Experimentally, GaN (zincblende, F-43m) at ambient pressure has a static permittivity of 9.3.
Task: estimate the DFT (PBEsol) result for beta-gallium(III) nitride (at 2 GPa).
Answer: static relative permittivity 10.3

Q: What does DFT (PBE) give for orthorhombic InAl₃P₄ (space group No. 38) (under uniaxial strain of +0.75% in the [100] direction)?
A: The static relative permittivity is 11.3.

Q: What does DFT (PBEsol) give for rock-salt strontium telluride (+3% (001) biaxial strain)?
A: The static relative permittivity is 12.9.

Q: What does DFT (PBE) give for alpha-LiFeO2-type lithium indium oxide?
A: The static relative permittivity is 26.0.

Task: estimate the DFT (PBE) result for orthorhombic SnSiO₄ (space group No. 65) (+1.6% (100) biaxial strain).
Answer: static relative permittivity 17.5

Task: estimate the DFT (PBE) result for triclinic Al₂GaInSc₈N₁₂ (space group No. 2) (remark: doubtful).
Answer: static relative permittivity 49.2

In the lab, Hf0.5Zr0.5O2 (ferroelectric orthorhombic, Pca21) shows a static permittivity of 40 (film, 10 nm, C-V measurement).
Task: estimate the DFT (PBE) result for tetragonal HZO (HfZrO₄) (space group No. 115) (-0.8% (001) biaxial strain).
Answer: static relative permittivity 78.1

Q: What does DFT (PBEsol) give for Li2CaGeO4 (space group I-42m) (-1% biaxial strain in the (001) plane)?
A: The static relative permittivity is 9.6.

Measurements on unstrained Sr2GaTaO6 (complex perovskite) find a static permittivity of 27 (at microwave frequency).
Task: estimate the DFT (PBEsol) result for tetragonal strontium gallium tantalate (Sr₂GaTaO₆) (space group No. 87) (under uniaxial strain of -1% in the [001] direction).
Answer: static relative permittivity 27.4

Q: What does DFT (PBEsol) give for Ga3AlN4 (space group P-43m) (+1% biaxial strain in the (001) plane)?
A: The static relative permittivity is 10.0.

Q: What does DFT (PBE) give for cubic ZnMg₃O₄ (space group No. 221) (uniaxial [110] strain of +1%, laterally clamped)?
A: The static relative permittivity is 14.4.

Q: What does DFT (PBEsol) give for trigonal AlInP₂ (space group No. 156) (-2% (112̄0) biaxial strain)?
A: The static relative permittivity is 11.7.

In experiments on unstrained YAlO3 (orthorhombic, Pnma), the static permittivity is 16 (at 1 MHz).
Task: estimate the DFT (PBEsol) result for YAlO3 (space group R-3c) (+3.38% shear strain between [0001] and [1-100]) (remark: doubtful).
Answer: static relative permittivity 52.2

When unstrained AlN (wurtzite, P63mc) is measured, the static permittivity is 9.14 (quoted from earlier experiment).
Task: estimate the DFT (PBEsol) result for wurtzite AlN (space group P63mc) (+1.12% shear strain between [1-100] and [0001]).
Answer: static relative permittivity 8.6

Q: What does DFT (PBE) give for Y2O2Se (space group P-3m1) (-2% uniaxial strain along [0001])?
A: The static relative permittivity is 14.3.

Task: estimate the DFT (PBEsol) result for trigonal LuYO₃ (space group No. 156).
Answer: static relative permittivity 19.0

Task: estimate the DFT (PBEsol) result for delafossite LuAgO2 (space group R-3m) (+1.5% uniaxial strain along [11-20]).
Answer: static relative permittivity 11.1

Q: What does DFT (PBE) give for rhombohedral Be₂RbBO₃F₂ (space group No. 155)?
A: The static relative permittivity is 5.3.

In experiments on AlSb (zincblende, F-43m), the static permittivity is 11.
Task: estimate the DFT (PBE) result for wurtzite aluminum antimonide (space group No. 186) (remark: doubtful).
Answer: static relative permittivity 13.1

Task: estimate the r2SCAN+D4 result for hexagonal actinium trichloride (AcCl₃) (space group No. 176) (constrained to the AcBr₃ lattice).
Answer: static relative permittivity 9.9

Task: estimate the DFT (PBEsol) result for orthorhombic ZnMg₅O₆ (space group No. 65) (+1% (001) biaxial strain).
Answer: static relative permittivity 12.5

Task: estimate the DFT (PBE) result for rhombohedral SnSi₇C₈ (space group No. 160).
Answer: static relative permittivity 11.0

Experiment gives HfO2 (phase not stated) a static permittivity of 25 (298 K).
Task: estimate the DFT (PBEsol) result for rutile hafnia (space group No. 136).
Answer: static relative permittivity 26.1

Q: What does DFT (PBE) give for hexagonal lanthanum triiodide (LaI₃) (space group No. 176)?
A: The static relative permittivity is 11.2.

Task: estimate the DFT (PBE) result for cubic dicalcium germanide (Ca₂Ge) (space group No. 225) (+1.5% (001) biaxial strain) (remark: doubtful).
Answer: static relative permittivity 19.9

Task: estimate the DFT (PBEsol) result for MgCd2ZnS4 (space group P3m1).
Answer: static relative permittivity 8.7

Task: estimate the DFT (PBEsol) result for tetragonal SiC₃ (space group No. 115).
Answer: static relative permittivity 8.8

Task: estimate the r2SCAN meta-GGA result for tetragonal strontium magnesium tungstate (-2% (001) biaxial strain).
Answer: static relative permittivity 18.7

As measured, ZrO2 (phase not stated) has a static permittivity of 25 (approximate value).
Q: What does DFT (PBE) give for anatase-type zirconium dioxide (space group No. 141)?
A: The static relative permittivity is 16.8.

As measured, Ti0.5Si0.5O2 (alloy) has a static permittivity of 23 (sol-gel film calcined at 600 C, 0.5 kHz to 13 MHz, approximate).
Q: What does DFT (PBE) give for cubic titanium orthosilicate (TiSiO₄) (space group No. 216) (+1.5% (001) biaxial strain)?
A: The static relative permittivity is 5.0.

Task: estimate the DFT (PBE) result for BeZnSeTe (space group P3m1) (+0.75% biaxial strain in the (0001) plane) (remark: doubtful).
Answer: static relative permittivity 9.7

Q: What does DFT (PBE) give for cubic sodium selenoantimonate (remark: doubtful)?
A: The static relative permittivity is 15.1.